1. Ni2Al5 in R-3m, #166: EAM (force field) lowest optical phonon at the zone centre (negative if imaginary) 66.57 cm⁻¹
2. NaCrSe2 in R-3m, (11-20) surface, 7.6 Å film: revPBE electron affinity 4.0 eV
3. PtNiAl3(11-20) slab in P3m1, #156, 8.3 Å thick film: PBEsol density of states within about 0.2 eV of the Fermi level 0.346 states/eV per atom
4. monazite-type SrCrO4(001) slab, 3.4 Å thick film: PBE (remark: doubtful: it includes the strain energy of another functional's geometry) surface energy 0.3 J/m2
5. BaSrRuSnO6 in I-4, #82: SevenNet-0 (machine-learned potential) volume 14 Å³/atom
6. FePI in Pmn21, #31, neutral phosphorus vacancy, 24-site supercell: PBEsol mean outward shift of the defect site's first shell of neighbours 0.191 Å, largest shift of a host atom 0.293 Å
7. In3P2As(11-20) slab in P3m1, #156, 8.3 Å thick film: HSE06 ionization energy 5.5 eV
8. TiNiGe in Pnma, #62, neutral nickel vacancy, 24-site supercell: PBEsol mean outward shift of the defect site's first shell of neighbours -0.022 Å, largest shift of a host atom 0.157 Å
9. TiMo(010) slab in Cmmm, #65, 4.6 Å thick film: r2SCAN mean distance to the nearest neighbour 2.637 Å, distance between the film's outermost nuclei 2.235 Å, shortest distance between two atoms 2.609 Å
10. FePt2Hg in P4/mmm, #123: LDA density of states within about 0.2 eV of the Fermi level 0.641 states/eV per atom, mean Fermi velocity 4.520 10⁵ m/s, spin polarisation near the Fermi level -51.11 %, largest spin moment on one atom 3.065 μB
11. Fe2Co6PdPtNi6 in I4mm: PBE density 9.961 g/cm³, mean distance to the nearest neighbour 2.511 Å, lattice constant a 5.108 Å, lattice constant c 14.30 Å, mean distance from Pt to its 12 nearest neighbours 2.569 Å, mean distance from Pd to its 12 nearest neighbours 2.574 Å
12. TaVC2(110) slab in P4/mmm, #123, 10.9 Å thick film: PBE surface energy 1.4 J/m2
13. HfTiSi4 in P21/m: PET-MAD-S 1.6 (machine-learned potential) volume 15 Å³/atom
14. Ni2AuBi(110) slab in Fm-3m, #225, 6.7 Å thick film: PBE (remark: doubtful) density of states within about 0.2 eV of the Fermi level 0.735 states/eV per atom
15. MoN in P63/mmc, #194, neutral molybdenum vacancy (site 2 of 2), 32-site supercell: PBE density of states within about 0.4 eV of the Fermi level 0.403 states/eV per atom
16. rock-salt AlAs: LDA volume 18 Å³/atom; vs experiment: AlAs (F-43m): volume = 22.67 Å³/atom (diffraction)
17. RuO2 in P42/mnm: PBEsol density 7.160 g/cm³, lattice constant a 4.466 Å, lattice constant c 3.094 Å, mean distance from Ru to its 6 nearest neighbours 1.960 Å; vs experiment: density = 6.97 g/cm³ (tetragonal, 298 K), a = 4.492, c = 3.107 Å (rutile, Guinier X-ray diffraction)
18. Hf5SiN8 in F-43m, #216, aluminum incorporated on the hafnium sublattice (6-fold site), 20% Al-doped: PBEsol lattice constant a 8.685 Å, mean distance from the doped site to its 6 nearest neighbours 2.123 Å, change in volume per atom -4.035 %
19. TaMoTe4 in P-6m2, #187, iron incorporated on the molybdenum sublattice, 1 out of 4: WC spin polarisation near the Fermi level 10.94 %, net spin moment of the cell 1.415 μB, largest spin moment on one atom 1.681 μB
20. ZrSnGe2O8 in C222, #21: HSE06@PBE calculated band gap 3.8 eV
21. Ba2SrSn3O9 in P-3m1, #164, nitrogen incorporated on the oxygen sublattice (4-fold site), 1 out of 18: BLYP (remark: doubtful: it includes the strain energy of another functional's geometry) substitution energy 4.6 eV
22. HfTe3 in P21/m, #11: PBEsol density of states within about 0.2 eV of the Fermi level 0.336 states/eV per atom
23. In2GaAs2Sb in Cm: r2SCAN lattice constant a 14.34 Å, lattice constant b 4.311 Å, lattice constant c 6.117 Å, density 5.534 g/cm³, mean distance to the nearest neighbour 2.566 Å, β of the conventional cell 115.0 °
24. ZrGe(001) slab in Fm-3m, #225, 10.8 Å thick film: PBEsol mean distance to the nearest neighbour 2.666 Å, distance between the film's outermost nuclei 8.505 Å, shortest distance between two atoms 2.630 Å